## CuGePS (R3m, No. 160)
PET-OMAD-S (machine-learned potential) results
C44: 34.37 GPa
Poisson's ratio from the Hill-averaged bulk and shear moduli: 0.310
polycrystalline longitudinal sound velocity: 5.456 km/s
isotropic aggregate V_S: 2.862 km/s
elastic Debye temperature θ_D: 360.7 K

## ordered SbTeI0.75Cl0.25 (Cm, No. 8)
rVV10 results
B_0: 23 GPa

## LiAg2NbSeS3 (Cm, No. 8)
PBE0 results
highest zone-center phonon frequency of the computed cell: 442.1 1/cm
mixing energy relative to LiAg2NbSe4 and LiAg2NbS4 in the P-42m structure: -1.593 meV atom⁻¹

## sodium indium titanium fluoride NaInTiF6 (P312, No. 149)
HSE results
theoretical band gap: 4.1 eV

## V-Pt-Pd compound V2Pt3Pd (Pmm2, No. 25)
SevenNet-0 (machine-learned potential) results
G_VRH: 52.23 GPa
polycrystalline Young's modulus (Hill): 145.1 GPa
Poisson's ratio from the Hill-averaged bulk and shear moduli: 0.390
polycrystalline longitudinal sound velocity: 4.392 km/s
isotropic aggregate V_S: 1.868 km/s
elastic Debye temperature θ_D: 256.8 K

## Ni-Au-In compound NiAuIn2 (P-3m1, No. 164)
HSE results
volume: 20 A^3/atom

## BaZnAsH (P3m1)
HSE results
volume: 21 A^3/atom

## Ni-Pd-In-Sn compound NiPd5In2Sn4 (Immm, No. 71)
r²SCAN results
E_f: -0.4 eV atom⁻¹

## C2INO (P-1, No. 2), at 8 GPa
HSE06+D3 results
lowest Γ-point phonon frequency excluding acoustic modes (imaginary reported as negative): 54.53 1/cm

## L12 PtPd3 (Pm-3m, No. 221), -1% biaxial strain in the (001) plane
MS-B86bl results
volume: 15 A^3/atom

## Pd3TeS5 (Cm)
LAK results
density of states within about 0.4 eV of the Fermi energy: 0.281 states/eV per atom

## CuAu-I-type PtMn, +2.25% biaxial strain in the (110) plane
SCAN results
density of states within about 0.4 eV of the Fermi energy: 0.356 states/eV per atom
largest atomic spin magnetic moment: 4.052 Bohr magnetons
expt.: unstrained PtMn (P4/mmm): ordered moment = 4.3 μB (for Mn, atomically ordered)

## Hf3Cu (P4/mmm)
optPBE-vdW results
remark: without LO-TO splitting
highest phonon wavenumber at q = 0 (without LO–TO splitting): 153 1/cm

## Zr-Ru-Au-Zn compound ZrRuAuZn (I-4m2, No. 119)
HSEsol results
density of states within about 0.2 eV of the Fermi energy: 0.298 states/eV per atom
avg. Fermi velocity v_F: 7.517 10⁵ m/s

## lanthanum iridium cobalt oxide LaIrCoO6 (P312, No. 149)
DFT-LDA results
density of states within about 0.2 eV of the Fermi energy: 0.697 states/eV per atom
spin polarisation in the vicinity of the Fermi level: 3.00 %
largest atomic spin magnetic moment: 0.841 Bohr magnetons

## Mn-Ag-Zn-In compound MnAgZnIn (P4mm, No. 99), -2.25% uniaxial strain along [110]
r²SCAN results
density of states within about 0.2 eV of the Fermi energy: 0.408 states/eV per atom
avg. Fermi velocity v_F: 5.789 10⁵ m/s
spin polarisation in the vicinity of the Fermi level: -41.17 %
largest atomic spin magnetic moment: 3.746 Bohr magnetons

## ordered Mg0.2Cd0.8S (I-4, No. 82)
GGA-PBEsol results
static relative permittivity: 9

## BiIn2SbTe6 (Cm)
r2SCAN+D3(BJ)+SOC results
density of states within about 0.2 eV of the Fermi energy: 0.096 states/eV per atom

## Ta-Ni compound Ta2Ni (Fmmm, No. 69)
rVV10 results
volume: 16 A^3/atom
expt.: Ta2Ni (I4/mcm): volume = 15.69 Å³/atom (diffraction)

## strontium manganese tin oxide Sr2MnSnO6 (I4/m, No. 87)
DD-r2SCANH results
net spin moment: 0.3 Bohr magnetons per atom

## Nb3Se (Pm-3n)
HSE12s+SOC results
volume: 17 A^3/atom

## Ag3AsSe4 (P-43m, No. 215), -2.4% biaxial strain in the (111) plane, other dimensions held
HISS results
remark: doubtful
theoretical band gap: 0.7 eV

## GaAl3Bi4 (P-4m2)
r²SCAN results
lowest Γ-point phonon frequency excluding acoustic modes (imaginary reported as negative): 38.39 1/cm
isotropic average of the lattice thermal conductivity tensor at 300 K: 18.78 W m⁻¹ K⁻¹
lattice thermal conductivity κ_⊥ (normal to c) at 300 K: 19.46 W m⁻¹ K⁻¹
κ_L along the c axis at 300 K: 17.44 W m⁻¹ K⁻¹
isotropic average of the lattice thermal conductivity tensor at 300 K in the absence of isotopic disorder: 18.82 W m⁻¹ K⁻¹

## Si3Ge2Sn (P3m1, No. 156)
HSE results
theoretical band gap: 0.5 eV